Computed values

MACE-MPA-0 (machine-learned potential) gives rhombohedral Co7FeSnTa3 (No. 160) (at 3 GPa) a mean atomic volume of 12.8 Å^3/atom.
PBEsol gives rhombohedral CuGe2InO6 (No. 146) a DOS within ~0.2 eV of E_F of 0.463 states/eV per atom.
PET-OMat-S (machine-learned potential) gives VIr2NbO8 (Cmm2) a VRH shear modulus G of 93.13 GPa, a polycrystalline Young's modulus (Hill) of 245.1 GPa, a Poisson's ratio (Hill) of 0.316, a speed of sound (longitudinal, polycrystalline) of 6.544 km/s, a polycrystalline shear wave velocity of 3.396 km/s and a Debye temperature from elastic wave velocities of 505.1 K.
rev-vdW-DF2 predicts that tetragonal Ba5Ca2Sr3Zn2 (No. 107) (I4mm chemical order, 29% hetero-pairs) has a DOS within ~0.4 eV of E_F of 1.233 states/eV per atom.
HSE06+D3(BJ) predicts that triclinic C20H14N4 (No. 2) (at 3 GPa) has a computed E_g^dir of 2.639 eV and a harmonic mean of the directional hole effective masses of 1.463 mₑ.
rVV10 gives monoclinic C6HI2N3O6 (No. 5) a VRH shear modulus G of 8.24 GPa, a polycrystalline Young's modulus (Hill) of 21.38 GPa and a Poisson's ratio (Hill) of 0.298.
SCAN predicts that Ti5RuFe4 (P4/mmm) (+0.8% uniaxial strain along [110]) has a DOS within ~0.2 eV of E_F of 0.189 states/eV per atom.
PET-OMat-S (machine-learned potential) gives LaFeO3 (Pm-3m) (remark: without LO-TO splitting) a highest optical phonon frequency at Γ of 612 cm⁻¹. Measurements on LaFeO3 (Pnma) find a highest zone-centre phonon of 642 cm⁻¹ (at 80 K, by Raman scattering, on a powder).